First-principles data

Within r2SCAN+U, VMoO5 (vanadyl molybdate) [Pnma] is found to have a volume per atom of 14.7 Å³ per atom. In the lab, VMoO5 (P4/n) shows a volume of 13.30 Å³/atom (diffraction). Within r²SCAN, Cu3Hg2Pd2 [I4mm] is found to have a volume per atom of 14.9 Å³ per atom. K4MgCrMo2O12 [P-3] was studied in r²SCAN, where its volume per atom equals 17.3 Å³ per atom. Within r2SCANh, Al3Cu4Mg8Se16Si [P1] is found to have a volume per atom of 24.0 Å³ per atom. Ge14Mg13PSb27Zn [P1] was studied in HSEsol, where its volume per atom equals 29.9 Å³ per atom. Ni5Si2Y [Immm] was studied in r²SCAN, where its volume per atom equals 13.1 Å³ per atom. Within r²SCAN, CsHMg2O12RhTa3 [P-1] is found to have a volume per atom of 12.8 Å³ per atom. Cd2I2Te [I-4m2] was studied in r2SCAN+rVV10, where its volume per atom equals 38.6 Å³ per atom. IIn16MnSb31Sn8Zn7 [P1] was studied in r2SCAN+rVV10, where its volume per atom equals 33.1 Å³ per atom. Within r²SCAN, MoCoIr2 [Cmcm] is found to have a volume per atom of 13.6 Å³ per atom. BSe (boron monoselenide) [R3m] was studied in HSE06+D3, where its volume per atom equals 15.4 Å³ per atom. Ge6Os7Zr4 [Im-3m] was studied in r²SCAN, where its volume per atom equals 16.0 Å³ per atom. perovskite-type CdO3V was studied in r2SCAN+U, where its volume per atom equals 10.7 Å³ per atom. Al5ILiSb5 [Pmn21] was studied in r2SCAN+rVV10, where its volume per atom equals 29.6 Å³ per atom. Within PBE0, C3Cl2O3Os [P31] is found to have a volume per atom of 26.4 Å³ per atom. Within HSE06+D3, Sc2TeSe2 [R-3m] is found to have a volume per atom of 24.8 Å³ per atom. Within r²SCAN, BiCu3S3 [P212121] is found to have a volume per atom of 19.2 Å³ per atom. When it is measured, the volume is 19.26 Å³/atom (diffraction). Within r²SCAN, BiGa2LaO6 [Cmc21] is found to have a volume per atom of 11.9 Å³ per atom. Cd3WN4 [I-42m] was studied in r²SCAN, where its volume per atom equals 15.2 Å³ per atom. Within r²SCAN, NaNiP2 [C2/c] is found to have a volume per atom of 15.7 Å³ per atom. Mg23OsMo8O48 [R3] was studied in HSE, where its volume per atom equals 10.4 Å³ per atom. Within r²SCAN, GaInPtYb [Pnma] is found to have a volume per atom of 20.3 Å³ per atom. BePb26S27 [R3m] (no spin) was studied in r2SCAN+rVV10, where its volume per atom equals 26.2 Å³ per atom. Within r²SCAN, CaClFKNSr [P3m1] is found to have a volume per atom of 20.3 Å³ per atom. NTi3 [P63/mmc] was studied in r²SCAN, where its volume per atom equals 13.6 Å³ per atom. Cs4Ge2PbSn [I-4] was studied in r2SCAN+rVV10, where its volume per atom equals 41.5 Å³ per atom. Within r2SCAN+U, Ti10O13 [C2/m] is found to have a volume per atom of 10.8 Å³ per atom. ScTi5N3 [Imma] was studied in r²SCAN, where its volume per atom equals 13.1 Å³ per atom. GaTi15O32 [C2] was studied in r²SCAN, where its volume per atom equals 10.2 Å³ per atom. Within r²SCAN, C4OSc6 [C2/m] is found to have a volume per atom of 14.1 Å³ per atom. Within r²SCAN, O11Ta4Tl2 [C2221] is found to have a volume per atom of 12.8 Å³ per atom. Al5CuS8 [P-3m1] (no spin) was studied in r2SCAN+rVV10, where its volume per atom equals 19.2 Å³ per atom.